{"formula": "hexagonal NaSSeTa(11-20) surface", "sg": "P63mc", "xc": "r2SCAN+rVV10", "ionization potential [eV]": 3.75}
{"formula": "orthorhombic AuIr18Ni8", "sg": "Immm", "xc": "DFT-r2SCAN", "calculated band gap [eV]": 0.00}
{"formula": "rhombohedral AsBiBrIMg", "sg": "R3m", "xc": "the study of doping limits (r2SCAN+rVV10, against HSE06's band edges)", "n-type doping limit below the conduction-band bottom [eV]": 0.50}
{"formula": "tetragonal AlCd2CuS8Zn4", "sg": "P-42m", "case": "Li at the Zn position", "xc": "the study of a defect (r2SCAN, along one configuration coordinate)", "room-temperature width of the acceptor's emission band [eV]": 0.27, "defect's Huang-Rhys factor": 6.0}
{"formula": "tetragonal CdCu2Mg3Rh2Sb4(001) surface", "sg": "P-4m2", "xc": "DFT-r2SCAN", "remark": "on the first side of (001), next to Cu and Mg", "energy of H2's fragments side by side in r2SCAN [eV]": -0.56}
{"formula": "Bi3In5O12", "sg": "Ia-3d", "xc": "r2SCANh", "calculated least direct gap [eV]": 3.69, "calculated band gap with spin-orbit coupling [eV]": 3.22, "density [g/cm³]": 8.04, "energy above competing phases [meV/atom]": 129}
{"formula": "rhombohedral I6O18Rb2Ti", "sg": "R-3", "xc": "DFT-r2SCAN", "volume [Å³ per atom]": 16.2, "experiment": "volume = 15.81 Å³/atom (296 K, diffraction)"}
{"formula": "tetragonal NbSi2Zr2", "sg": "P4/mbm", "xc": "DFT-r2SCAN", "net moment [μB per atom]": 0.00}
{"formula": "rhombohedral HfHgO3", "sg": "R-3c", "xc": "DFT-HSE06", "volume [Å³ per atom]": 13.0}
{"formula": "tetragonal ordered WGe1.5Si0.5", "sg": "P4mm", "xc": "DFT-r2SCAN", "shear modulus [GPa]": 168, "Young's modulus [GPa]": 394}
{"formula": "CsSc2PaS4", "sg": "R-3m", "xc": "DFT-r2SCAN", "bulk modulus [GPa]": 75}
{"formula": "triclinic Co2Cs4N7ReV", "sg": "P-1", "xc": "DFT-r2SCAN", "energy of formation [eV per atom]": -0.40}
{"formula": "tetragonal B2Mo2Zn", "sg": "P4/mbm", "xc": "DFT-r2SCAN", "density [g/cm³]": 8.53, "cohesive energy [eV/atom]": 5.24, "states at Fermi level [per eV per atom]": 0.659}
{"formula": "trigonal Ir3SrTe6", "sg": "P-31m", "xc": "DFT-r2SCAN", "net moment [μB per atom]": 0.00}
{"formula": "tetragonal BiIn2Sb", "sg": "I-42d", "xc": "r2SCAN+rVV10", "density [g/cm³]": 6.42, "energy above competing phases [meV/atom]": 2, "cohesive energy [eV/atom]": 2.78, "states at Fermi level [per eV per atom]": 0.00}
{"formula": "orthorhombic AlBiO3(120) surface", "sg": "Pmc21", "xc": "DFT-r2SCAN", "surface energy [J/m²]": 1.14}
{"formula": "orthorhombic B5C2N3Sr", "sg": "Cmcm", "case": "neutral N vacancy", "xc": "DFT-r2SCAN", "change of the net moment by a vacancy [μB]": 1}
{"formula": "UTaC2", "sg": "P63/mmc", "xc": "DFT-r2SCAN", "bulk modulus [GPa]": 244}
{"formula": "monoclinic S7Ta12", "sg": "P2/c", "xc": "DFT-r2SCAN", "energy of formation [eV per atom]": -0.78}
{"formula": "RaCu2ThS4", "sg": "C2/m", "case": "(100) surface", "xc": "DFT-r2SCAN", "surface energy [J/m²]": 0.60}
{"formula": "monoclinic Ba2C9Sr4", "sg": "C2/m", "xc": "DFT-r2SCAN", "bulk modulus [GPa]": 59}
{"formula": "orthorhombic BaHgS2", "sg": "Pmc21", "xc": "DFT-r2SCAN", "density [g/cm³]": 5.76, "energy above competing phases [meV/atom]": 16, "cohesive energy [eV/atom]": 3.48, "experiment": "density = 5.92 g/cm³ (measured density)"}
{"formula": "Mg4W3TeO16", "sg": "P2", "xc": "DFT-r2SCAN", "energy of formation [eV per atom]": -2.44}
{"formula": "monoclinic Cd2InMg5Se8Tl(001) surface", "sg": "P2/m", "xc": "DFT-r2SCAN", "surface energy [J/m²]": 0.19}